Calculated properties

r²SCAN with independent particles and HSE06's gap predicts that chalcopyrite CuGaSe2 (space group I-42d) (on the r2SCAN structure) (remark: at long wavelengths) has a RI of 2.86 and a double refraction of 0.0102. As measured, it has a refractive index of 2.74 (single crystal, at 2480 nm) and a size of the birefringence of 0.007 (ne > no).
OFR2 predicts that alpha-WC has a heat of formation of -0.23 eV/atom. As measured, WC (P-6m2) has a formation enthalpy of -38 kJ/mol, or -0.197 eV/atom (298 K).
HISS predicts that calcite-type GaBO3 (space group R-3c) (on the r2SCAN structure) has a calculated E_g^dir of 7.52 eV.
SCAN gives Cs2AgSbCl6 double perovskite (space group Fm-3m) a length of lattice vector a of 10.673 Å. As measured, it has a = 10.713 Å (powder X-ray diffraction).